Simulation summary

crystal & symmetry & case & theory & remark & result & experimental value \\
\hline
As$_2$BaCoCu & I$\bar{4}$m2 & -1% biaxial strain in the (001) plane & PBE & - & a 4.092 Å; lattice constant c 12.36 Å; D$_{calc}$ 6.576 g/cc; average nearest-neighbor distance 2.603 Å; shortest Cu–X distance (X in the first shell) 2.396 Å; longest Cu–X distance (X = first-shell neighbor) 2.396 Å & - \\
FeLa$_2$S$_6$Ti & Fm$\bar{3}$m & at 4.5 GPa & PBEsol & - & a 8.964 Å; D$_{calc}$ 5.292 g/cc; average nearest-neighbor distance 2.386 Å; shortest La–X distance (X in the first shell) 3.170 Å; longest La–X distance (X = first-shell neighbor) 3.170 Å; volume strain ε$_V$ -3.813 % & - \\
ZrHf3Si4 & Cmc21 & Cmc21 order with 40% unlike pairs & r2SCAN & - & a 7.552 Å; cell parameter along the b axis 10.49 Å; lattice constant c 6.895 Å; D$_{calc}$ 8.985 g/cc; average nearest-neighbor distance 2.579 Å & - \\
CoK$_6$O$_4$ & P6$_3$mc & - & PBE+U & - & a 8.592 Å; lattice constant c 6.649 Å & - \\
Ni$_3$Pt & C2/m & +2% uniaxial strain along [010] & PBE & - & a 8.556 Å; cell parameter along the b axis 2.701 Å; lattice constant c 8.742 Å; D$_{calc}$ 12.51 g/cc; average nearest-neighbor distance 2.483 Å; shortest Ni–X distance (X in the first shell) 2.436 Å & - \\
HfZrN2 & P-6m2 & -2% biaxial strain in the (0001) plane & PBEsol & - & a 3.079 Å; lattice constant c 5.470 Å; D$_{calc}$ 11.01 g/cc; average nearest-neighbor distance 2.236 Å; shortest Zr–X distance (X in the first shell) 2.257 Å; longest Zr–X distance (X = first-shell neighbor) 2.257 Å & - \\
Al$_3$GaIn$_4$N$_8$ & Cm & -0.5% biaxial strain in the (001) plane & PBE & - & a 22.46 Å; cell parameter along the b axis 3.330 Å; lattice constant c 5.866 Å; D$_{calc}$ 5.646 g/cc; average nearest-neighbor distance 1.982 Å; shortest Ga–X distance (X in the first shell) 1.973 Å & - \\
Co$_2$IrNi & P4/mmm & - & PBEsol & not the ground state & a 2.567 Å; lattice constant c 6.936 Å; D$_{calc}$ 13.40 g/cc; average nearest-neighbor distance 2.483 Å & - \\
CaCuP & P6$_3$/mmc & - & r2SCAN & - & a 4.011 Å; lattice constant c 7.892 Å; D$_{calc}$ 4.066 g/cc; average nearest-neighbor distance 2.558 Å; shortest Ca–X distance (X in the first shell) 3.042 Å; longest Ca–X distance (X = first-shell neighbor) 3.042 Å & a = 4.055 Å (X-ray diffraction) \\
BaF$_4$Zn & Cmc2$_1$ & -0.5% uniaxial strain along [100] & r2SCAN & - & a 4.192 Å; cell parameter along the b axis 14.52 Å; lattice constant c 5.842 Å; D$_{calc}$ 5.207 g/cc; average nearest-neighbor distance 2.106 Å; shortest Ba–X distance (X in the first shell) 2.637 Å & BaF4Zn (Cmc21): a = 4.194, b = 14.539, c = 5.84 Å (150 K, diffraction, on the paper's own axes) \\
InN$_4$Sc$_3$ & R$\bar{3}$m & -3% uniaxial strain along [0001] & PBEsol & - & a 3.228 Å; lattice constant c 30.17 Å; D$_{calc}$ 5.596 g/cc; average nearest-neighbor distance 2.234 Å; shortest N–X distance (X in the first shell) 2.214 Å; longest N–X distance (X = first-shell neighbor) 2.290 Å & - \\
KLaO$_6$Ti$_2$ & Amm2 & at 4 GPa & PBE & - & a 7.834 Å; cell parameter along the b axis 5.521 Å; lattice constant c 5.521 Å; D$_{calc}$ 5.142 g/cc; average nearest-neighbor distance 2.087 Å & - \\